TiFeRuGe (F-43m) by r²SCAN -> volume 12.9 Å³/atom
Sn2P2S6 (R-3) by r²SCAN+rVV10 -> volume 24.1 Å³/atom [measured: Sn2P2S6 (P21/c): volume 22.66 Å³/atom (diffraction)]
KLaTc$_{2}$O$_{6}$ (Pmma) by r²SCAN -> density 6.28 g/cm³, energy above competing phases -66 meV/atom, cohesive energy 5.76 eV/atom
Pb$_{2}$XeI$_{2}$F$_{2}$ (I4/mmm) by r²SCAN+rVV10 -> bulk modulus 18 GPa